Simulation summary

crystal, symmetry, case, functional, calculated band gap [eV], measured
Ca4BiTe2Br, I4/mmm, "(100) surface, 6.3 Å film", GAM, 1.47, -
Ca2GeS4, Fddd, -, HISS+SOC, 3.67, -
Cs2LaAgI6, -, "(10-10) film, about 7 Å thick", PBEsol, 2.63, -
CaTaNO2, I4/mcm, "(100) surface, 5.4 Å film", PBEsol, 2.42, "bulk CaTaNO2 (alloy, Pnma): band gap 2.44 eV"
barium strontium rhodium oxide BaSrRhO3, C2/m, "(1 0 0)-oriented surface, 19.6 Å thick film", HSE06, 0.00, -
FeC6Sn2N6, P-3, "two-dimensional crystal, layer number N = 1", HSE12s+SOC, 5.27, -
VW intermetallic, Fd-3m, "(0 0 1)-oriented surface, 12.2 Å thick film", r²SCAN, 0.00, -
PtCu2Al2 intermetallic, P3m1, "(11-20)-oriented surface, 8.1 Å thick film", HSE06, 0.00, -